Calculated properties

According to PBEsol, BiAlO3 (space group P4mm, No. 99) has a lowest optical-branch frequency at the BZ center (negative for an imaginary mode) of 31.64 cm-1.
At the PBEsol level, Lu2O2S (space group P63/mmc) shows a lowest optical-branch frequency at the BZ center (negative for an imaginary mode) of 55.76 cm-1, an average electronic part of the relative permittivity of 5.433, a Tr(κ_L)/3 at room temperature of 15.72 W/m-K, an in-plane (⊥ c) lattice thermal conductivity at room temperature of 17.74 W/m-K, a κ_L along the c axis at room temperature of 11.66 W/m-K and a κ_l,avg (300 K, no isotope scattering) of 15.76 W/m-K.
At the rev-vdW-DF2 level, Hf2Ti2O (space group P4/mmm) (+2% uniaxial strain along [110]) shows a lowest optical-branch frequency at the BZ center (negative for an imaginary mode) of 117.1 cm-1.
At the PET-OMat-S (machine-learned potential) level, HgZn2CdSSe3 (space group Cm, No. 8) (ε_biax = +0.75% in the (001) plane) shows a lowest optical-branch frequency at the BZ center (negative for an imaginary mode) of 28.21 cm-1.
At the r2SCAN level, Bi2O2Se (space group I4/mmm, No. 139) (under 10 GPa) shows a lowest optical-branch frequency at the BZ center (negative for an imaginary mode) of 76.97 cm-1.
At the PBEsol level, B19 TiPt (ε_biax = +1% in the (001) plane) shows a lowest optical-branch frequency at the BZ center (negative for an imaginary mode) of 70.94 cm-1.
According to PBEsol, Bi3O4I (space group P4/mmm, No. 123) has a lowest optical-branch frequency at the BZ center (negative for an imaginary mode) of 56.18 cm-1, an average electronic part of the relative permittivity of 7.652, a n_avg (long-wavelength limit, mean over directions) of 2.766 and a birefringence Δn (n_e − n_o) of -0.240.
According to r2SCAN+rVV10, HfZrSe3Te (space group P3m1, No. 156) (ε_biax = +2% in the (0001) plane, all other strains zero) has a lowest optical-branch frequency at the BZ center (negative for an imaginary mode) of 20.58 cm-1.
At the rev-vdW-DF2 level, rutile SnO2 (space group P42/mnm) (+3.6% shear strain between [001] and [110]) shows a lowest optical-branch frequency at the BZ center (negative for an imaginary mode) of 95.18 cm-1.
At the PET-OMAD-S (machine-learned potential) level, Y3GeTe2 (space group P-3m1, No. 164) shows a lowest optical-branch frequency at the BZ center (negative for an imaginary mode) of 80.32 cm-1.
At the SevenNet-0 (machine-learned potential) level, Li2SiF6 (space group P-31m, No. 162) shows a lowest optical-branch frequency at the BZ center (negative for an imaginary mode) of 152.6 cm-1.
At the HSE06 level, BaPt2Zn2 (space group I4/mmm, No. 139) (under 2 GPa) shows a lowest optical-branch frequency at the BZ center (negative for an imaginary mode) of 63.74 cm-1.
At the r2SCAN level, ordered Mg0.5Hg0.5Te (space group P3m1, No. 156) (under 1 GPa) shows a lowest optical-branch frequency at the BZ center (negative for an imaginary mode) of 25.49 cm-1, a Tr(κ_L)/3 at room temperature of 1.899 W/m-K, an in-plane (⊥ c) lattice thermal conductivity at room temperature of 2.173 W/m-K, a κ_L along the c axis at room temperature of 1.352 W/m-K and a κ_l,avg (300 K, no isotope scattering) of 1.913 W/m-K.
According to PET-MAD-S 1.6 (machine-learned potential), SiGe (space group P63mc) (+1% biaxial strain in the (10-10) plane) has a lowest optical-branch frequency at the BZ center (negative for an imaginary mode) of 65.09 cm-1.
According to rVV10, TiPt2Se4Te2 (space group P-3m1) (+1% uniaxial strain along [11-20]) has a lowest optical-branch frequency at the BZ center (negative for an imaginary mode) of 25.37 cm-1.
According to r2SCAN, BeAg2TiSe4 (space group I-42m) (on the lattice of BeAg2TiS4) has a lowest optical-branch frequency at the BZ center (negative for an imaginary mode) of -35.90 cm-1.
At the PBEsol level, TiZrMoSi6 (space group P2, No. 3) shows a lowest optical-branch frequency at the BZ center (negative for an imaginary mode) of 127.3 cm-1, a λ_e-ph of 0.235 and an electron mean free path λ (300 K) of 13.49 nm.
At the SevenNet-l3i5 (machine-learned potential) level, WTiSi3C5 (space group P3m1) (-2.4% uniaxial strain along [11-20], other dimensions held) shows a lowest optical-branch frequency at the BZ center (negative for an imaginary mode) of 49.26 cm-1.
According to PBEsol, MgGa2GeN4 (space group I-42m, No. 121) (-1.5% uniaxial deformation along [001], cell otherwise fixed) has a lowest optical-branch frequency at the BZ center (negative for an imaginary mode) of 204.0 cm-1.
At the PBEsol level, CdZn3S4 (space group Amm2) shows a lowest optical-branch frequency at the BZ center (negative for an imaginary mode) of 49.53 cm-1, an average electronic part of the relative permittivity of 6.199 and a n_avg (long-wavelength limit, mean over directions) of 2.490.
As measured, unstrained Li2O (Fm-3m) has an electronic permittivity of 2.68 (infrared reflectivity). As measured, unstrained Li2O (antifluorite (C1), Fm-3m) has a refractive index of 1.644 (at 589 nm). At the PBEsol level, Li2O (space group Fm-3m, No. 225) (+1.5% [001] uniaxial strain) shows a lowest optical-branch frequency at the BZ center (negative for an imaginary mode) of 432.7 cm-1, an average electronic part of the relative permittivity of 2.949, a n_avg (long-wavelength limit, mean over directions) of 1.717 and a birefringence Δn (n_e − n_o) of -0.002.
At the PBEsol level, AgGa2Ge5 (space group Fmmm) shows a lowest optical-branch frequency at the BZ center (negative for an imaginary mode) of -43.40 cm-1.
According to SevenNet-l3i5 (machine-learned potential), Co4Rh (space group I4/m, No. 87) has a lowest optical-branch frequency at the BZ center (negative for an imaginary mode) of 146.7 cm-1.
At the PBEsol level, InGeSb (space group P63mc, No. 186) shows a lowest optical-branch frequency at the BZ center (negative for an imaginary mode) of 49.10 cm-1.